Computed values

Te<sub>3</sub>SO<sub>12</sub> in P-1, No. 2, scheme: MBD, parts: layers; HSE06 without dispersion (on r²SCAN+D4's structures); HSE06 exfoliation energy without dispersion correction: -3.5 meV Å⁻²
Ge<sub>3</sub>MoTe<sub>3</sub>O<sub>2</sub>F<sub>16</sub> in C2, No. 5; r²SCAN+D4; shear modulus: 11 GPa; modulus of elasticity in tension: 29 GPa
Na2CaCl4 in Pbam; r²SCAN; E<sub>form</sub>: -2.36 eV per atom
ZnAlAsS in R3m; HSE; theoretical smallest direct gap: 2.27 eV; theoretical band gap with SOC: 2.17 eV
platinum digermanide in Cmce, No. 64; r²SCAN; V/N: 17.4 Å3/atom [experiment: PtGe2 (Pnnm): volume 17.39 Å³/atom (diffraction)]
Al(NH<sub>3</sub>)(NH<sub>2</sub>)F<sub>2</sub> in Pc, No. 7; r²SCAN+rVV10; V/N: 7.1 Å3/atom
Pd5Tl3 in C2/c; r²SCAN; V/N: 18.4 Å3/atom
Cs<sub>3</sub>Rb<sub>2</sub>Ti<sub>8</sub>O<sub>18</sub> in Pm, No. 6; r²SCAN (remark: the magnetic order is undecided); maximum atomic magnetic moment μ<sub>max</sub>: 0.20 μB; volume magnetization μ<sub>0M</sub>: 0.03 T; magnitude of the spin polarization at the Fermi level: 78 %; magnetic energy difference ΔE = E<sub>other</sub> − E<sub>FM</sub> (lowest-energy other order): 0.0 meV per magnetic atom
Sr<sub>3</sub>LaBiSe<sub>3</sub> in I-43m, No. 217; r²SCAN; density ρ: 5.39 g cm⁻³; energy relative to the most stable decomposition products: 51 meV per atom; cohesive energy of the solid: 4.46 eV per atom
Hg<sub>2</sub>ZnSe<sub>3</sub> (33-1) surface in Cc, No. 9; r²SCAN+rVV10; E<sub>surf</sub>: 0.38 J/m^2
Zr2MoCN in Pmma, No. 51; r²SCAN; E<sub>form</sub>: -1.21 eV per atom
LuY9Co8Al6 in Pm, neutral Y vacancy; r²SCAN; change in total cell magnetization due to one vacancy: 0.33 μB
CaGa2SiO6 in P21/c; HSE; theoretical smallest direct gap: 5.35 eV; theoretical band gap with SOC: 5.35 eV
WFe39Co2Si12As4 in Cmm2; r²SCAN; shear modulus: 47 GPa; modulus of elasticity in tension: 128 GPa
LaInBiN in P6<sub>3</sub>mc, No. 186; HSE; net magnetic moment μ: 0.00 μ_B/atom
Mg8Hg3ReTe12 in P1; r²SCAN+rVV10; B<sub>0</sub>: 40 GPa
WNiPt (010) surface in Ama2, No. 40, ISPIN = 1; r²SCAN; WF: 5.19 eV
Cu3Ni16O19 in R3; r²SCAN+U; E<sub>form</sub>: -1.14 eV per atom
Cu<sub>2</sub>Cd<sub>2</sub>Zn<sub>5</sub>GeS<sub>10</sub> in Pmm2, No. 25; an optimally tuned hybrid (PBE-based); tuned amount of Fock exchange in the short range: 34.8 %; spread Ω of the Wannier function used in the optimal tuning: 2.42 Å²
Zr<sub>12</sub>Co<sub>4</sub>As<sub>13</sub> in P-3m1, No. 164; r²SCAN; density ρ: 6.98 g cm⁻³; energy relative to the most stable decomposition products: 61 meV per atom; cohesive energy of the solid: 5.35 eV per atom; electronic density of states at the Fermi level N(E<sub>F</sub>): 0.21 per eV per atom
chalcopyrite BeSiSb<sub>2</sub> (114) surface; r²SCAN+rVV10; E<sub>surf</sub>: 0.97 J/m^2
CsSc3In2Se6 in P-1; r²SCAN; theoretical band-gap energy: 1.58 eV
Ba<sub>24</sub>(BO<sub>3</sub>)<sub>8</sub>P<sub>7</sub>F in Cm, No. 8; HSE; theoretical band gap with SOC: 0.92 eV
Bi<sub>12</sub>ZrO<sub>20</sub> in I23, No. 197; r²SCAN; V/N: 16.4 Å3/atom